First-principles data

Formula; Symmetry; System; Theory; Calculated band gap E_g [eV]; measured
Mg2Si2P3Bi; C2; -; WC; 0.76; -
tetragonal barium dioxide; -; uniaxially strained by -1% along [100]; DD-r2SCANH; 5.15; -
InGa2P3; I-4m2, No. 119; biaxially strained by +2.4% in the (001) plane, cell otherwise fixed; HSE06; 1.73; -
layered hexagonal MgMoN2; -; at 12 GPa; HSE06; 1.38; -
GeSi3; P3m1; -; HSE06; 0.97; -
SrTiBr6; R-3m, No. 166; -; WC; 1.52; -
V3PdAu; Fmm2; -; HISS; 0.00; -
ordered MgSi0.5Ge0.5O3; C2/m, No. 12; -; PBE0-1/3; 7.26; -
ordered In0.25Ga0.25Al0.5N; C2/m, No. 12; at 7.5 GPa; GW (G0W0@HSE06); 3.94; -
ordered Mg0.2Zn0.8Se; R3m, No. 160; -; evGW0@PBEsol; 2.55; -
Mg2ZnO3; Immm; +2.4% shear strain between [010] and [100]; r²SCAN; 3.61; -
BaRh2P2; I4/mmm; -; HISS; 0.00; band gap = 0 eV (a metal, no gap)
TaCo2Al; Fm-3m, No. 225; (001) in-plane biaxial strain of -1.5%; TASK; 0.00; -
zinc metasilicate (ZnSiO3); R3c, No. 161; -; DD-r2SCANH; 7.31; -
Nb3Pd2; I4/mmm; -1.5% biaxial strain in the (001) plane; HSE06; 0.00; -
ordered Al0.625In0.375; Amm2, No. 38; -; vdW-DF-C09; 0.00; -
Cd2MnI2Cl4; C2/m, No. 12; -; HSE06; 3.69; -
Sc2S2Se; R-3m, No. 166; -; ωB97X; 7.53; -
CaCdAl8O14; C2; -0.75% uniaxial strain along [010]; LDA; 3.37; -
ZnCdSn3O8; Cm, No. 8; -; HSE06; 3.03; -
Ga2AlN3; P3m1, No. 156; -; HSE06; 3.64; Ga2AlN3 (alloy, P63mc): band gap = 4.09 eV (film, photoluminescence peak)
Cu3S; Cmcm, No. 63; -; vdW-DF-cx; 0.00; -
LuO2; P-1, No. 2; -; HSE06; 0.00; -
ScIrCu6; Fm-3m, No. 225; -; HSE06; 0.00; -